Calculated properties

La2ReO5 [#85]
functional: HSE06 hybrid DFT
computed smallest direct gap: 1.996 eV

wurtzite BeTe [#186]
functional: GGA-PBE
volume: 22.7 Å³/atom

ScNi2In [Fm-3m]
functional: DFT-LDA
density of states within about 0.2 eV of the Fermi level: 0.586 states/eV per atom
mean Fermi velocity: 5.003 10⁵ m/s

ScAlO3 [R3c]
functional: r2SCAN meta-GGA
computed smallest direct gap: 5.427 eV

Mo3Cr3Si2 [#155], +1.5% uniaxial strain along [0001]
functional: revPBE
density of states within about 0.2 eV of the Fermi level: 0.640 states/eV per atom

SiSeCl2 [#12]
functional: DFT-LDA
remark: doubtful
density of states within about 0.2 eV of the Fermi level: 0.146 states/eV per atom

CsAgO [I4/mmm], started as I4/m
functional: revPBE
remark: doubtful: it includes the strain energy of another functional's geometry
formation energy: -0.67 eV/atom

Ag3Fe3CrO8 [C2/m]
functional: PBE+U
largest spin moment on one atom: 4.240 μB

IrCo2 [#164], -0.8% biaxial strain in the (0001) plane
functional: GGA-PBEsol
strain normal to the (0001) plane: 0.558 %

TiRu [#129]
functional: GGA-PBEsol
density: 8.512 g/cm³
mean distance to the nearest neighbour: 2.519 Å
lattice constant a: 3.091 Å
lattice constant c: 6.082 Å
mean distance from the Ru site to its 9 nearest neighbours: 2.719 Å

Hf3Ge2SiN8 [Pm]
functional: AM05
formation energy: -1.01 eV/atom

Hf3VCN3 [Amm2], +4.5% shear strain between [010] and [001]
functional: LAK
remark: doubtful
energy relative to the unstrained cell: 12.17 meV/atom
shear stress: 7.475 GPa

AlP [#166]
functional: DFT-LDA
computed smallest direct gap: 0.660 eV
expt.: AlP (F-43m): smallest direct gap = 3.6 eV (298 K)

BaSrHf2O6 [#123], +1% biaxial strain in the (001) plane
functional: GGA-PBE
lattice constant a: 4.227 Å
lattice constant c: 8.332 Å
density: 7.563 g/cm³
mean distance to the nearest neighbour: 2.266 Å
shortest distance from O to its first shell of neighbours: 2.058 Å
longest distance from O to its first shell of neighbours: 2.113 Å

MgGeN2 [#156]
functional: SevenNet-l3i5 (machine-learned potential)
elastic constant C44: 53.61 GPa

Ga3PAsSb [#156]
functional: GGA-PBE
volume: 25.3 Å³/atom

In3GaTe4 [#97], at 1.5 GPa
functional: GGA-PBE
volume: 30.0 Å³/atom

Nb2ZrRe [P2/m]
functional: MACE-MPA-0 (machine-learned potential)
formation energy: -0.07 eV/atom

Pb4P [#139]
functional: GGA-PBE
volume: 29.0 Å³/atom

InB3P4 [#215]
functional: RPBE+D3
volume: 14.9 Å³/atom

CoFe [Cmmm], +1% uniaxial strain along [001], other dimensions held
functional: GGA-PBEsol
remark: doubtful
net magnetic moment: 2.14 μB/atom
expt.: unstrained CoFe (Pm-3m): saturation moment per atom = 2.5 μB (0 K)

PbSnO3 [#99]
functional: GW (G0W0@PBE)
computed band gap: 2.59 eV
expt.: PbSnO3 (Fd-3m): band gap = 2.8 eV (powder, UV-vis diffuse reflectance)

W2MoSi6 [C222]
functional: r2SCANh
computed band gap: 0.42 eV

NiSi2 [#140], +0.8% biaxial strain in the (001) plane
functional: r2SCAN meta-GGA
volume: 12.3 Å³/atom
expt.: unstrained NiSi2 (Fm-3m): volume = 13.17 Å³/atom (diffraction)

Cd2GaTaP4 [Pmm2]
functional: PET-OMat-S (machine-learned potential)
formation energy: -0.13 eV/atom

PbSnTi2O6 [#123]
functional: HSE06 hybrid DFT
computed smallest direct gap: 2.265 eV

ZnSiO3 [R32]
functional: GGA-PBEsol
lowest optical phonon at the zone centre (negative if imaginary): 87.37 cm⁻¹

Ta4Co7Ni [#12]
functional: EAM (force field)
bulk modulus: 190 GPa

PbZrO3 [#99], +0.75% biaxial strain in the (001) plane
functional: GGA-PBEsol
strain normal to the (001) plane: -0.743 %

NiCo2AgAl2 [#115]
functional: GGA-PBEsol
formation energy: 0.33 eV/atom

hexagonal WO3 [P6/mmm]
functional: GGA-PBE
shear modulus (Hill average): 115.7 GPa
Young's modulus (Hill average): 285.3 GPa
elastic constant C11: 377.8 GPa
elastic constant C12: 85.87 GPa
elastic constant C13: 29.91 GPa

KLaZr2O6 [#121]
functional: DFT-LDA
computed band gap: 3.63 eV